crystal  space group  system  method  remark  result  expt.
tetragonal YOF  P4/nmm  (100) surface, 5.7 Å film  HSE06@PBE  -  calculated E_gap 4.8 eV  bulk YOF (R-3m): band gap = 7.2 eV (powder)
ZnIn3Al6  P1, no. 1  -  DFT-PBEsol  -  volume 20 A^3/atom  -
MgCdTe2  P3m1, no. 156  -  DFT-PBEsol  -  calculated E_gap 1.3 eV  -
TaWO4  Cmmm, no. 65  -  DFT-PBEsol  -  mean density of states in a window of roughly ±0.2 eV centred on E_F 0.439 states/eV per atom  -
PtSSe  P21/m, no. 11  -  DFT (LDA)  doubtful  mean density of states in a window of roughly ±0.2 eV centred on E_F 0.180 states/eV per atom  -
niobium phosphide  P-6m2, no. 187  (11-20) face, d_slab = 9.9 Å  DFT (LDA)  -  WF 4.4 eV  -
HfVMo2  P2/m, no. 10  -  RPBE  -  mean density of states in a window of roughly ±0.4 eV centred on E_F 1.020 states/eV per atom  -
CuZnO2  Pmma  -  DFT-PBEsol  -  mean density of states in a window of roughly ±0.2 eV centred on E_F 0.367 states/eV per atom  -
Bi2Se3  Pnma  (100) surface, 17.5 Å film  DFT-PBE  doubtful: it includes the strain energy of another functional's geometry  surface energy 0.0 J/m²  -
YAl3O6  R3, no. 146  -  revTPSS  -  calculated largest gap near E_F 5.114 eV; calculated occupied-unoccupied gap 5.114 eV  -
TiNbGeSi3  C2, no. 5  (100) face, d_slab = 4.2 Å  DFT-PBEsol  -  mean density of states in a window of roughly ±0.2 eV centred on E_F 0.511 states/eV per atom  -
rock-salt HfN  Fm-3m  -  DFT-PBE  -  mean density of states in a window of roughly ±0.4 eV centred on E_F 0.281 states/eV per atom  -
LiMnS2  R-3m  (11-20) surface, 3.5 Å film  DFT-PBE  not the ground state  surface energy 0.3 J/m²  -
CdO  -  (110) film, about 14 Å thick, with Ni for the outermost Cd  DFT (LDA)  -  average nearest-neighbor distance 2.036 Å; z_max − z_min of the atomic positions 11.44 Å; nearest-neighbor distance between a substituted site and the rest of the film 1.811 Å  -
MoCo2  Fd-3m, no. 227  Pt_{Co}, 1 of 16 replaced  DFT-PBEsol  -  mean density of states in a window of roughly ±0.4 eV centred on E_F 1.566 states/eV per atom; spin polarization near the Fermi level -13.76 %; largest atomic spin magnetic moment 0.507 Bohr magnetons  -
TiGeO4  Cmmm  (010) surface, 9.6 Å film  SevenNet-0 (machine-learned potential)  -  surface energy 0.8 J/m²  -
NbNi2Al  Fm-3m  Mn substituting for Nb, 1 in 8  DFT-PBEsol  -  substitution energy 0.7 eV  -
TiNbO4  Cmmm, no. 65  -  SevenNet-0 (machine-learned potential)  -  volume 11 A^3/atom  -
MoSi2-type Hf2Cu  I4/mmm, no. 139  -  r²SCAN+rVV10  -  mean density of states in a window of roughly ±0.2 eV centred on E_F 0.450 states/eV per atom; mean carrier speed at the Fermi energy 4.244 10⁵ m/s  -
ScTlS2  P63/mmc  -  PET-OMat-S (machine-learned potential)  -  volume 24 A^3/atom  -
Sc2InN3  P-3m1, no. 164  -  DFT-HSE06  -  calculated E_gap 2.2 eV  -
SnPtTe4  -  (110)-oriented slab, approximately 11 Å thick, {100} in cubic notation, with hafnium replacing the outermost platinum  DFT-HSE06  -  ionization energy 5.2 eV  -
molybdenum ditelluride  P21/m, no. 11  atomically thin sheet, 1L nanosheet  PET-OMAD-S (machine-learned potential)  doubtful: it includes the strain energy of another functional's geometry  formation enthalpy -0.2 eV/atom  -
CoNiB  Ima2, no. 46  -  DFT-PBEsol  -  cell parameter a 4.157 Å; lattice constant b 4.916 Å; c lattice constant 4.921 Å; density 8.482 g cm⁻³; average nearest-neighbor distance 2.092 Å; minimum distance between any two atoms 2.079 Å  -
HfZrSi2  P21/m  (010) surface, 3.8 Å film  DFT-PBE  -  WF 3.9 eV  -
TaSnS3Se  Pm  Ga substituting for Sn, 1 in 4  rev-vdW-DF2  -  mean density of states in a window of roughly ±0.4 eV centred on E_F 0.296 states/eV per atom  -
Bi5SbSe9  -  atomically thin sheet  PBE+D3(BJ)  doubtful  ionization energy 5.8 eV  -
LaSc2RuO6  R3  P substituting for O (3-fold site), 1 in 24  DFT-r2SCAN  doubtful: it includes the strain energy of another functional's geometry  substitution energy 4.2 eV  -
Hg2SeTe  P3m1, no. 156  (11-20) face, d_slab = 8.9 Å  DFT-PBEsol  -  calculated minimum direct band gap 0.764 eV  -
LiAl3  I4/mmm  (100) surface, 8.1 Å film  DFT-PBE  -  average nearest-neighbor distance 2.779 Å; film thickness (nucleus to nucleus) 6.549 Å; minimum distance between any two atoms 2.721 Å  -
indium monosulfide  P63/mmc, no. 194  atomically thin sheet, 3-layer  HSE06@PBE  -  calculated E_gap 1.9 eV  bulk InS (orthorhombic, Pnnm): band gap = 1.9 eV
Zn6SSe5  Cm, no. 8  (010) face, d_slab = 12.1 Å  DFT-PBE  -  average nearest-neighbor distance 2.405 Å; film thickness (nucleus to nucleus) 10.42 Å; minimum distance between any two atoms 2.321 Å  -